* barium strontium copper oxide (BaSrCu2O4) in P4/mmm: Boltzmann equation in r²SCAN+U coherence fraction κ_C/κ_L at 300 K (r2SCAN+U, BTE) 4.03 %, mean fractional linewidth ⟨Γ/ω⟩ at T = 300 K from the r2SCAN+U phonon Boltzmann equation 2.77 %
* yttrium nickel germanide (YNiGe2) in Cmcm: r²SCAN+rVV10 formation energy per atom -0.77 eV atom⁻¹
* lanthanum gallium telluride (LaGaTe2) in P2_1/m: HSE06 hybrid DFT formation energy per atom -1.26 eV atom⁻¹
* manganese iridium chloride (MnIrCl6) in Fm-3m: r2SCAN meta-GGA largest site-resolved magnetic moment 4.32 μB, magnetization 0.32 T, unsigned degree of spin polarisation at E_F 100 %, energy change from FM to the most stable non-FM ordering 4 meV per magnetic atom
* nickel silicide (Ni3Si) in Pm-3m: r2SCAN meta-GGA bulk modulus B_0 241 GPa
* yttrium copper telluride (Y5CuTe4) in I4/m: r²SCAN+rVV10 atomic volume 28.0 Å3/atom
* CdAg2SiTe4 in I-42m: r²SCAN+rVV10, harmonic lowest optical phonon frequency ω_opt(Γ) in r2SCAN (< 0 if imaginary) 25 cm⁻¹, highest Γ-point phonon frequency without LO-TO splitting (r2SCAN) 352 cm⁻¹, lowest r2SCAN phonon frequency at zone-boundary points q = G/2 (negative if imaginary) 17 cm⁻¹, largest imaginary phonon frequency (r2SCAN, given as negative, 0 if none) 0 cm⁻¹, highest frequency in the r²SCAN phonon dispersion 359 cm⁻¹, avg. phonon freq. (DFT, r2SCAN) 125 cm⁻¹
* yttrium nickel gallium silicide (Y2Ni4GaSi3) in P-4m2, (101) slab, no spin: r2SCAN meta-GGA surface energy per unit area 1.85 J/m²
* gadolinium indium oxide (Gd3InO6) in R-3, (11-23) slab: r2SCAN meta-GGA surface energy per unit area 1.24 J/m²
* RuMgLaBaO6 in Cm: r2SCAN meta-GGA atomic volume 12.7 Å3/atom
* zirconium telluride (ZrTe4) in P2_1/m: r2SCAN meta-GGA D_calc 5.58 g/cm3, decomposition energy ΔE_d (compound minus competing phases) 13 meV per atom, E_coh 3.62 eV atom⁻¹
* Li2CrO4 in Pmn21: r2SCAN meta-GGA bulk modulus B_0 35 GPa
* fluorite-type Al2Au: r2SCAN meta-GGA atomic volume 18.1 Å3/atom [experiment: volume = 18.00 Å³/atom (diffraction)]
* calcium iridium oxide (Ca4IrO6) in R-3c: time-dependent r²SCAN energy loss at the strongest EEL peak by time-dependent density functional theory 37.1 eV
* monoclinic WCaSr2O6, (11-3) slab: r²SCAN+rVV10 surface energy per unit area 1.34 J/m²
* In3Al5O12 in Ia-3d: r²SCAN with independent particles and HSE06's gap, where absorption reaches 1 per μm (remark: by direct transitions alone, 0.61 eV above the indirect gap) photon energy at which the absorption coefficient reaches 1 μm⁻¹ 4.87 eV
* Ba-Au-In compound Ba2AuIn5 in Cmcm: r²SCAN with the coupling to phonons linear specific heat coefficient at the r2SCAN level 9.71 mJ/(mol K²)
* LaAsO3 in P2_1/m: HSE06 hybrid DFT formation energy per atom -2.53 eV atom⁻¹
* calcium nitride (Ca2N) in R-3m: r²SCAN, with independent particles extinction coefficient k of the film at 193 nm 0.91, thin-film refractive index (n) at λ = 193 nm 1.46
* Sc4SeS5 in C2/m: r²SCAN+rVV10 r2SCAN Boltzmann-transport lattice thermal conductivity κ_l along the best-conducting direction at 300 K 8.92 W/mK
* GaAg2BS4 in I-4: BSE on r²SCAN X-ray linear dichroism (XLD) at the sulfur K edge 0.08 Mb, energy of the first S K-edge peak below the conduction band minimum (BSE) 0.0 eV
* calcium manganese oxide (CaMn2O4) in Pbcn: r²SCAN+U formation energy per atom -2.41 eV atom⁻¹
* La-Ni compound La5Ni6 in Cmmm: r2SCAN meta-GGA D_calc 7.26 g/cm3, decomposition energy ΔE_d (compound minus competing phases) 9 meV per atom, E_coh 4.58 eV atom⁻¹, density of states at the Fermi level 0.88 per eV per atom
* HfZr2C2 in C2/c: the bands' velocities (r²SCAN, with PBEsol's spin-orbit correction) ω_p (r2SCAN + SOC correction, if any) 3.66 eV